Simulation summary

Within LDA, ordered In0.75Ga0.25P0.75Sb0.25 in Pmm2, #25 is found to have a volume of 25.4 Å³/atom. Within r2SCAN, ordered Sn0.5Si0.5O2 in I-4, #82 is found to have a lowest optical phonon at the zone centre (negative if imaginary) of 120.9 cm⁻¹. LiSrCuCl3F3 in P1 was studied in HISS (remark: not the ground state; doubtful: this method may have relaxed the cell to another structure than the given one), where its volume equals 18.2 Å³/atom. ordered Sn0.3Si0.7 in I-4m2, #119 was studied in HSE06, where its volume equals 23.9 Å³/atom. Zr4CN in Cmmm (-1% biaxial strain in the (010) plane) was studied in PET-OMAD-S (machine-learned potential) (remark: without LO-TO splitting), where its highest zone-center phonon equals 617 cm-1. Within PET-MAD-S 1.6 (machine-learned potential), ordered ZnS0.25Se0.5Te0.25 in P-4m2, #115 (remark: without LO-TO splitting) is found to have a highest zone-center phonon of 283 cm-1. K5CuO4 in C2/m was studied in r2SCAN, where its calculated smallest direct gap equals 1.321 eV. NaLaRuH6 (sodium lanthanum ruthenium hydride) in F-43m, #216 (strained +6.75% in shear between [001] and [110]) was studied in PBEsol (remark: without LO-TO splitting), where its highest zone-center phonon equals 1803 cm-1. Within HSE12s, LaRuSi3 in I4mm is found to have a calculated band gap of 0.00 eV. As measured, it has a band gap of 0 eV (a metal, no gap). YHfB4 (yttrium hafnium boride) in Immm, #71 was studied in SevenNet-0 (machine-learned potential), where its shear modulus (Hill average) equals 115.3 GPa, its Young's modulus (Hill average) equals 289.9 GPa, its Poisson's ratio (Hill average) equals 0.257, its longitudinal speed of sound in a polycrystal equals 6.682 km/s, its transverse speed of sound in a polycrystal equals 3.821 km/s and its elastic Debye temperature equals 570.3 K. Within LDA (VWN), PdSnTe4 (palladium tin telluride) in C2/m, #12 is found to have a density of states within about 0.2 eV of the Fermi level of 0.301 states/eV per atom. intermetallic SrPdAuAg in I-4m2, #119 (constrained to the CaPdAuAg lattice) was studied in PBEsol+SOC, where its density of states within about 0.2 eV of the Fermi level equals 0.245 states/eV per atom and its mean Fermi velocity equals 8.242 10⁵ m/s. AgCNS in Pnnm, #58 was studied in evGW0@r²SCAN, where its calculated smallest direct gap equals 3.997 eV. Within revPBE0, Ga2BNP2 in Cm, #8 is found to have a calculated smallest direct gap of 2.150 eV. In2Ga2PAs3 in R3m (at 2 GPa) was studied in LDA, where its volume equals 23.6 Å³/atom. ordered Sc0.75Al0.25N in Pm-3m, #221 (+4.5% equibiaxial strain in (001), other strain components zero) was studied in HSE06, where its calculated smallest direct gap equals 1.518 eV, its energy relative to the unstrained cell equals 61.81 meV/atom and its mean in-plane stress, positive in tension equals 18.34 GPa.